* Ga4SSe2Te (space group R3m): PBE+D3(BJ) cell parameter a 3.824 Å, lattice constant c 47.53 Å
* Ba3O9TaTi2 (space group P4/mmm): GGA-PBE cell parameter a 4.057 Å, lattice constant c 12.25 Å
* Mo2SeTe3 (space group P3m1), As substituting for Te (site 1 of 3), 1 in 12: rev-vdW-DF2 cell parameter a 3.477 Å, lattice constant c 13.43 Å, average distance from the impurity site to the 3 nearest atoms 2.530 Å, relative change in volume per atom -2.565 %
* GaInO3 (space group R32): GGA-PBEsol cell parameter a 5.273 Å, lattice constant c 13.89 Å
* NiAs, (10-10) film, about 9 Å thick: GGA-PBEsol cell parameter a 3.601 Å, unit cell dimension b 4.946 Å, mean nearest-neighbour distance 2.362 Å, thickness excluding van der Waals radii 8.010 Å
* Li2MnCoP2 (space group P-4m2): GGA-PBE cell parameter a 3.706 Å, lattice constant c 5.882 Å, density ρ 3.900 g/cc, mean nearest-neighbour distance 2.354 Å, average distance d_avg from Mn to the 4 nearest atoms 2.224 Å
* Ba2LaO6Sb (space group R-3), F_O defect, 1 in 24: GGA-PBE cell parameter a 6.223 Å, lattice constant c 15.12 Å, relative change in volume per atom 1.747 %
* GaAlN2 (space group Cm), B substituting for Ga (site 3 of 3), 1 in 9: GGA-PBE cell parameter a 11.53 Å, unit cell dimension b 3.138 Å, lattice constant c 7.432 Å, average distance from the impurity site to the 4 nearest atoms 1.672 Å, relative change in volume per atom -3.273 %
* MoSTe (space group P3m1): PBE+D3(BJ) cell parameter a 3.320 Å, lattice constant c 25.72 Å
* BaNb2O6Sr (space group P4/mmm): GGA-PBE cell parameter a 5.791 Å, lattice constant c 4.083 Å
* O9Pb3Ti2Zr (space group Cm), F_O defect (site 3 of 6), 1 in 18: DFT-LDA cell parameter a 9.871 Å, unit cell dimension b 5.601 Å, lattice constant c 6.923 Å, average distance from the impurity site to the 2 nearest atoms 2.196 Å, relative change in volume per atom 0.558 %
* MoS2Se2W (space group Pm), N_S defect (site 3 of 4), 12.5% N: PBE+D3(BJ) cell parameter a 5.545 Å, unit cell dimension b 3.206 Å, lattice constant c 12.48 Å, average distance from the impurity site to the 3 nearest atoms 1.991 Å, relative change in volume per atom -0.707 %
* C14 Laves phase Fe2Nb: GGA-PBEsol (remark: doubtful) cell parameter a 4.716 Å, lattice constant c 7.755 Å, density ρ 9.098 g/cc, mean nearest-neighbour distance 2.466 Å, shortest interatomic contact 2.299 Å [experiment: a = 4.831, c = 7.882 Å (C14, 298 K)]
* Y2In (space group P63/mmc): GGA-PBEsol cell parameter a 5.317 Å, lattice constant c 6.642 Å, density ρ 5.976 g/cc, mean nearest-neighbour distance 3.154 Å, shortest interatomic contact 3.070 Å [experiment: a = 5.37, c = 6.79 Å (diffraction)]
* HfN6Zr5 (space group P-6m2): GGA-PBE cell parameter a 3.185 Å, lattice constant c 16.47 Å
* AlAsInSb (space group R3m): GGA-PBE cell parameter a 3.934 Å, lattice constant c 21.38 Å
* Ga2Al3NP4 (space group Cm): GGA-PBEsol cell parameter a 12.31 Å, unit cell dimension b 3.705 Å, lattice constant c 9.105 Å
* GeSn (space group P63mc): r2SCAN meta-GGA cell parameter a 4.319 Å, lattice constant c 7.122 Å
* AlN4ScY2 (space group R3m): GGA-PBEsol cell parameter a 3.249 Å, lattice constant c 31.51 Å
* Ga2In2SSe3 (space group P3m1), P_S defect, 1 in 4: PBE+D3(BJ) cell parameter a 3.864 Å, lattice constant c 16.02 Å, average distance from the impurity site to the 3 nearest atoms 2.379 Å, relative change in volume per atom -0.778 %
* CoFe, thin (010)-oriented layer, about 12 Å thick ({110} on the underlying cubic axes): GGA-PBEsol cell parameter a 2.779 Å, unit cell dimension b 3.939 Å, mean nearest-neighbour distance 2.390 Å, thickness excluding van der Waals radii 10.04 Å
* Ca2OSb2Sr2 (space group Imm2): GGA-PBEsol cell parameter a 4.732 Å, unit cell dimension b 4.827 Å, lattice constant c 16.84 Å
* FeNiSi2 (space group Pmn21): GGA-PBEsol cell parameter a 2.918 Å, unit cell dimension b 5.286 Å, lattice constant c 5.959 Å, density ρ 6.168 g/cc, mean nearest-neighbour distance 2.263 Å, shortest interatomic contact 2.250 Å
* InGaNAs (space group R3m), C substituting for N, 1 in 7: GGA-PBE cell parameter a 3.789 Å, lattice constant c 19.00 Å, avg. dopant–NN distance 1.971 Å, relative change in volume per atom 0.054 %